Calculated properties

When β-cristobalite-type germanium dioxide (space group #122) (ε_biax = +1% in the (001) plane) is calculated with DD-RSH-CAM, the theoretical lowest direct bandgap is 8.641 eV. When unstrained GeO2 (rutile, P42/mnm) is measured, the band gap is 4.68 eV (10 K, optical absorption).
When BaSrPb2Br8 (space group P-1) is calculated with r²SCAN+rVV10 (remark: doubtful), the average electron effective mass is 0.60 mₑ.
When MgSnP2 (space group I-42d) is calculated with DFT (LDA), the volume per atom is 24.2 Å³/atom.
We ran optB86b-vdW on InBPSb (space group R3m) and found that its N(E) within ~0.2 eV of EF is 0.247 states/eV per atom.
We ran HSE06+D3(BJ) on CuCrSi2Te6 (space group #146) and found that its heat of formation is -0.17 eV atom⁻¹.
We ran DFT-HSE06 on Y6C3Se2S (space group C2/m) and found that its theoretical band gap is 0.40 eV.
When PtSi4C4Sn (space group P3m1) (+1.5% biaxial strain in the (11-20) plane, other dimensions held) is calculated with DFT-HSE06, the N(E) within ~0.2 eV of EF is 0.131 states/eV per atom, the strain energy is 8.283 meV/atom and the mean in-plane stress (negative in compression) is 6.572 GPa.
We ran DFT-PBEsol on Ta3Pd2 (space group I4/mmm) and found that its N(E) within ~0.2 eV of EF is 0.681 states/eV per atom, its arithmetic mean of the Voigt and Reuss shear moduli is 72.60 GPa, its isotropic Young's modulus in the Voigt–Reuss–Hill (VRH) scheme is 196.2 GPa, its elastic stiffness constant C11 is 271.0 GPa, its elastic stiffness constant C12 is 223.8 GPa and its elastic stiffness constant C13 is 173.1 GPa.
We ran OFR2 on hafnium vanadium aluminum carbide (Hf3VAl2C2) (space group #156) and found that its heat of formation is -0.68 eV atom⁻¹.
When TiHgCu2SSe3 (space group #8) is calculated with DFT-r2SCAN, the volume per atom is 22.5 Å³/atom.
We ran DFT-HSE06 on hafnium zirconium tungsten nitride (Hf2ZrWN4) (space group #25) (remark: doubtful: it includes the strain energy of another functional's geometry) and found that its heat of formation is -1.31 eV atom⁻¹.
We ran PET-OMat-S (machine-learned potential) on K3NaSiCN4 (space group Cm) and found that its largest normal-mode wavenumber at the simulation cell's Brillouin-zone center is 1949 cm-1.
When Zn2Pb3S3Te2 (space group #160) is calculated with DFT-r2SCAN, the heat of formation is -0.48 eV atom⁻¹.
When AlB2-type TaB2 (space group P6/mmm) is calculated with DFT-r2SCAN, the product of resistivity and electron mean free path along the c direction is 5.597 10⁻¹⁶ Ω m².
When 2H-WSe2 (space group P63/mmc) (+6.75% shear strain between [1-100] and [11-20]) is calculated with SevenNet-l3i5+D3(BJ) (machine-learned potential), the lowest zone-centre optic mode frequency (negative when imaginary) is 15.24 cm-1.
We ran PET-OMat-S (machine-learned potential) on the Nb-Ru-Ir-Co compound NbRuIrCo (space group #47) (P = 1.5 GPa) and found that its volume per atom is 14.0 Å³/atom.